Calculated properties

## Au (gold), uniaxial [110] strain of -1.2%
MS1 results
remark: doubtful: the k-mesh, or the interpolation on it, may be too coarse
strain energy: 0.361 meV atom⁻¹
uniaxial stress σ (positive in tension): -0.951 GPa

## tetragonal Bi<sub>2</sub>Ba<sub>5</sub>OTe in #123
MACE-MPA-0 (machine-learned potential) results
remark: without LO-TO splitting
maximum zone-center phonon frequency (no LO-TO splitting): 155 cm^-1

## monoclinic Pb<sub>2</sub>CdMgCs<sub>4</sub> in #12
PBEsol results
shear modulus (VRH average): 4.86 GPa
E<sub>VRH</sub>: 12.70 GPa
Hill-averaged Poisson ratio: 0.307
polycrystalline longitudinal sound velocity: 1.886 km/s
polycrystalline transverse sound velocity: 0.996 km/s

## tetragonal Pb<sub>2</sub>PdAgPt<sub>4</sub> in #139
PET-OMAD-S (machine-learned potential) results
ΔE<sub>f</sub>: -0.09 eV atom⁻¹

## trigonal In<sub>2</sub>CrZr<sub>3</sub>C<sub>2</sub> in #156
r²SCAN+rVV10 results
magnetization M: 0.25 μ_B/atom

## trigonal Zn<sub>4</sub>Mg<sub>2</sub>S<sub>5</sub>Te in #143
r²SCAN results
direction-averaged hole mass m<sub>h</sub> (harmonic mean): 0.487 m_e

## monoclinic C<sub>6</sub>H<sub>4</sub>N<sub>2</sub>Se in #14, at p = 3 GPa
rVV10 results
remark: doubtful: two programs disagree under rVV10
electron band mass: 2.63 m_e

## rhombohedral AuAlF<sub>6</sub> in #148
r²SCAN results
remark: doubtful: a missing or small moment may come from starting with too little spin, or none
ΔE<sub>f</sub>: -2.30 eV atom⁻¹

## rhombohedral SnU in #166
optB86b-vdW results
calculated band-gap energy: 0.00 eV

## spinel ZnGa2O4 in Fd-3m, +1% biaxial strain in the (001) plane
HSE06 results
electron band mass: 0.27 m_e

## tetragonal In<sub>3</sub>LiP<sub>2</sub>Te<sub>2</sub> in #115
r²SCAN results
direction-averaged hole mass m<sub>h</sub> (harmonic mean): 0.306 m_e

## triclinic C<sub>20</sub>H<sub>20</sub>S<sub>2</sub> in #2
rVV10 results
remark: doubtful: two programs disagree under rVV10
electron band mass: 2.48 m_e

## Hf3Ru4N7 in C2/m
vdW-DF2 results
N(E) within ~0.4 eV of E<sub>F</sub>: 0.581 states/eV per atom

## orthorhombic KAlO<sub>2</sub> (potassium metaaluminate) in #61, +0.8% isotropic strain within the (001) plane
PBEsol results
static dielectric constant κ: 8.5

## monoclinic Mn<sub>2</sub>Y<sub>2</sub>CSi<sub>2</sub> in #12, spin-polarized, FM
PBEsol results
magnetization M: 0.13 μ_B/atom

## tetragonal Li<sub>2</sub>CP<sub>2</sub> in #139
MACE-MPA-0 (machine-learned potential) results
remark: doubtful: it relaxed to a cell whose proportions differ from the given one's by over 8%
wavenumber of the lowest-lying optical phonon at the Brillouin zone centre (negative if imaginary): 97.84 cm^-1

## BaTl2Se2O8 in R-3m, +3.6% shear strain between [0001] and [11-20]
HSE06 results
remark: doubtful
direction-averaged hole mass m<sub>h</sub> (harmonic mean): 2.419 m_e

## Ca8Co in Fm-3m, +0.75% uniaxial strain along [110]
r²SCAN+rVV10 results
remark: doubtful
N(E) within ~0.2 eV of E<sub>F</sub>: 0.752 states/eV per atom

## orthorhombic CdPb<sub>3</sub>S<sub>4</sub> in #25
MS0 results
direction-averaged hole mass m<sub>h</sub> (harmonic mean): 0.137 m_e

## Pb3HfMn2O9 in P-3m1
r²SCAN results
cell volume per atom: 12.1 Å³ per atom

## orthorhombic AlGa<sub>4</sub>P<sub>2</sub>As<sub>3</sub> in #44, +1.2% isotropic strain within the (010) plane
HSE06 results
calculated E<sub>g</sub> (direct): 1.879 eV
median of the optical transition energies: 5.111 eV

## monoclinic BaTi<sub>2</sub>O<sub>5</sub> (BT2) in #12, at p = 8 GPa
HSE06 results
calculated band-gap energy: 3.33 eV
experiment: BaTi2O5 (C2) at ambient pressure: band gap = 3.4 eV (single crystal, optical absorption edge)

## monoclinic Zr<sub>3</sub>Pb<sub>2</sub>O<sub>8</sub> in #12
r²SCAN results
direction-averaged hole mass m<sub>h</sub> (harmonic mean): 0.803 m_e

## Sc2Co3Si in P63/mmc
PET-OMat-S (machine-learned potential) results
bulk modulus: 148 GPa